According to DFT-PBEsol, cesium chloride (CsCl) (F-43m) (remark: without LO-TO splitting) has a top optical phonon of 113 cm-1. In experiments on CsCl (Pm-3m), the highest zone-centre phonon is 101 cm⁻¹ (film, far-infrared transmission). According to HSE06@PBE, lanthanum lutetium oxide (LaLuO3) (P3m1) has a calculated band gap of 6.1 eV. Measurements on LaLuO3 (perovskite, Pnma) find an optical gap of 5.6 eV.